{"formula": "BaBiBO4 (barium bismuth oxyborate)", "sg": "#2", "case": "V_O^{0} center (site 1 of 3), 28-atom host supercell", "xc": "HSE06", "calculated widest gap near the Fermi level [eV]": 2.328, "calculated gap between filled and empty levels [eV]": 2.328}
{"formula": "Sr2Mg6Sn3", "sg": "#189", "case": "(10-10)-oriented surface, film thickness 7.5 Å", "xc": "PBEsol", "remark": "doubtful", "density of states within about 0.2 eV of the Fermi level [states/eV per atom]": 0.353}
{"formula": "Hf2Ni3Cu4", "sg": "C2/m", "case": "Mn substituting for Hf, 1 in 8", "xc": "r2SCAN", "density of states within about 0.4 eV of the Fermi level [states/eV per atom]": 0.515, "spin polarisation near the Fermi level [%]": 0.34, "net spin moment of the cell [μB]": 4.288, "largest spin moment on one atom [μB]": 4.165}
{"formula": "CaAgSb", "sg": "#62", "case": "(010)-oriented surface, film thickness 6.8 Å", "xc": "PET-MAD-S 1.6 (machine-learned potential)", "surface energy [J/m²]": 0.8}
{"formula": "CoNiAl6", "sg": "#160", "xc": "MACE-MPA-0 (machine-learned potential)", "lowest optical phonon at the zone centre (negative if imaginary) [cm⁻¹]": 53.13}
{"formula": "In2GaAlAs4", "sg": "I-42m", "case": "Pb substituting for Ga, 1 in 5", "xc": "PBEsol", "remark": "doubtful", "net spin moment of the cell [μB]": 0.245, "largest spin moment on one atom [μB]": 0.024}
{"formula": "Rb2PdH4", "sg": "#139", "case": "(100)-oriented surface, film thickness 15.0 Å", "xc": "HSE06", "distance between the film's outermost nuclei [Å]": 14.25, "shortest distance between two atoms [Å]": 1.627}
{"formula": "Ca3Au2Ga7", "sg": "#12", "case": "H_i^{0} center, 36-atom host supercell", "xc": "r2SCAN+rVV10", "density of states within about 0.4 eV of the Fermi level [states/eV per atom]": 0.319}
{"formula": "BiSb5SeTe8", "sg": "Cm", "case": "sheet, 1 layer", "xc": "mBEEF", "remark": "doubtful", "ionization energy [eV]": 5.3}
{"formula": "TiBiAl2O6", "sg": "#146", "case": "Ru_Ti center, 1 out of 4", "xc": "r2SCAN", "spin polarisation near the Fermi level [%]": 53.40, "net spin moment of the cell [μB]": 2, "largest spin moment on one atom [μB]": 0.539}
{"formula": "ordered Ta0.8Nb0.2Mo", "sg": "#123", "case": "(101)-oriented surface, film thickness 9.4 Å", "xc": "r2SCAN+SOC", "density of states within about 0.2 eV of the Fermi level [states/eV per atom]": 0.814}
{"formula": "FrRbK2Br2Cl2", "sg": "#10", "xc": "PET-MAD-S 1.6 (machine-learned potential)", "volume [Å³ per atom]": 39}
{"formula": "Ba2Ag3GaAl4", "sg": "#21", "case": "Ca_Ba center, 1 out of 6", "xc": "r2SCAN+D3(BJ)", "density of states within about 0.4 eV of the Fermi level [states/eV per atom]": 0.494}
{"formula": "ordered Hf0.75Zr0.25S2", "sg": "#166", "case": "two-dimensional structure, 2 layers thick", "xc": "LDA", "ionization energy [eV]": 6.5}
{"formula": "Sr2FeTaO6", "sg": "#225", "case": "N_O center, 1 out of 24", "expt.": "Sr2FeTaO6 (alloy, Pnma): band gap 2.08 eV (nanostructure, diffuse reflectance)", "xc": "HSE06", "remark": "not the ground state", "calculated widest gap near the Fermi level [eV]": 1.790, "calculated gap between filled and empty levels [eV]": 1.790, "net spin moment of the cell [μB]": 19, "largest spin moment on one atom [μB]": 4.185}
{"formula": "BaLa2Cu", "sg": "#164", "xc": "HISS", "volume [Å³ per atom]": 41}